Formula  Symmetry  System  Method  Remark  Result  observed
delta′-NbN  P63/mmc, no. 194  -1% uniaxial strain along [0001]  PET-OMAD-S (machine-learned potential)  -  volume 10.4 Å³ per atom  unstrained NbN (P63/mmc): volume = 10.55 Å³/atom (diffraction)
hexagonal IrCuAl2  P63mc, no. 186  +2.4% uniaxial strain along [1-100]  SevenNet-0 (machine-learned potential)  -  volume 14.7 Å³ per atom  -
Mg6WTeO12  R-3  -  r2SCAN meta-GGA  -  density 4.947 g/cm³; mean distance to the nearest neighbour 1.945 Å; lattice constant a 8.562 Å; lattice constant c 10.30 Å; mean distance from the W site to its 6 nearest neighbours 1.924 Å  -
hexagonal Mo5Ge3  P63/mcm, no. 193  -  DFT (PBEsol)  -  volume 15.0 Å³ per atom  -
cubic PbTiO3  Pm-3m, no. 221  -  HSE06 hybrid DFT  -  computed smallest direct gap 2.766 eV  -
monoclinic ordered Hf0.625Ti0.375N  C2/m, no. 12  +5.4% shear strain between [010] and [001]  DFT (PBEsol)  -  density of states within about 0.4 eV of the Fermi level 0.358 states/eV per atom; energy relative to the unstrained cell 16.92 meV/atom; shear stress 9.527 GPa  -
CaPbHf2O6  Amm2  at 10 GPa  r2SCAN meta-GGA  -  longest distance from Hf to its first shell of neighbours 2.090 Å; change in volume -5.934 %  -
VS2  -  freestanding sheet, on the lattice of WS2  MS2  -  computed band gap 0.40 eV  -
hexagonal ordered Si0.5Ge0.25Sn0.25  P-6m2, no. 187  +2.4% biaxial strain in the (0001) plane, other dimensions held  DFT-LDA  -  density of states within about 0.2 eV of the Fermi level 0.134 states/eV per atom; energy relative to the unstrained cell 14.37 meV/atom; mean in-plane stress, positive in tension 3.843 GPa  -
CaPbSn2O6  P4/mmm  at 5 GPa  DFT (PBE)  -  computed smallest direct gap 2.639 eV  -
BiRuLa2O6  R3  at 7.5 GPa  SCAN  -  density of states within about 0.2 eV of the Fermi level 0.326 states/eV per atom; spin polarisation near the Fermi level -99.99 %; largest spin moment on one atom 0.788 μB  -
SnGeO4  Cmmm  -  LAK  -  volume 10.9 Å³ per atom  -
tetragonal ordered Mg0.2Hg0.8S  I-4, no. 82  +3% uniaxial strain along [110]  DFT (PBEsol)  -  volume 25.0 Å³ per atom  -
SnSi3Ge4  Amm2  -1% biaxial strain in the (001) plane  DFT (PBE)  -  energy relative to the unstrained cell 1.936 meV/atom; mean in-plane stress, positive in tension -1.227 GPa  -
tetragonal LaRh2Ge2  I4/mmm, no. 139  -  PET-OMat-S (machine-learned potential)  -  volume 19.0 Å³ per atom  -
cubic Cs2NaScF6  Fm-3m, no. 225  -  AM05  doubtful  hole mass (harmonic mean over directions) 3.199 m_e  -